Simulation summary

- MnCo₅ (110) surface in P4/mmm, d_slab = 6.9 Å: GGA-PBEsol magnetic moment 1.90 μB/atom
- V₃SnSe₈ in P3̄m1: BEEF-vdW magnetic moment 0.26 μB/atom
- praseodymium tetraboride in P4/mbm: HSE magnetic moment 0.41 μB/atom [experiment: saturation moment per atom 0.42 μB (magnetization)]
- CoAg in P3̄m1: r²SCAN magnetic moment 0.94 μB/atom
- CeRuAsO (101) surface in P4/nmm, d_slab = 3.6 Å: GGA-PBEsol magnetic moment 0.00 μB/atom
- fluorite neptunium dioxide (110) surface, d_slab = 9.4 Å: GGA-PBEsol magnetic moment 1.00 μB/atom
- Nb2CrFe2Ru in C2/m: vdW-DF-C09 magnetic moment 0.17 μB/atom
- CaMnCl₄ in P2/m, two-dimensional (2D) nanosheet, 2L: optB86b-vdW+U magnetic moment 0.83 μB/atom
- RuNi5 in Amm2: GGA-PBEsol magnetic moment 0.52 μB/atom
- Sc₂V₃O₈ in C2/m: HSE magnetic moment 0.38 μB/atom
- V₄Fe₅Al (110) surface in P4/mmm, d_slab = 6.0 Å: GGA-PBEsol magnetic moment 0.05 μB/atom
- Tl2MnCl2Br4 in I4/mmm, (101) surface, 11.4 Å film: HSE magnetic moment 0.33 μB/atom
- RbMnP (100) surface in P4/nmm, d_slab = 13.4 Å: r²SCAN (remark: doubtful) magnetic moment 0.91 μB/atom
- Mn2AlB2 MAB phase in Cmmm: MVS magnetic moment 0.89 μB/atom
- GdNi₄Ge in Cmmm: r²SCAN magnetic moment 1.18 μB/atom
- gadolinium cuprate in I4/mmm: HISS magnetic moment 2.01 μB/atom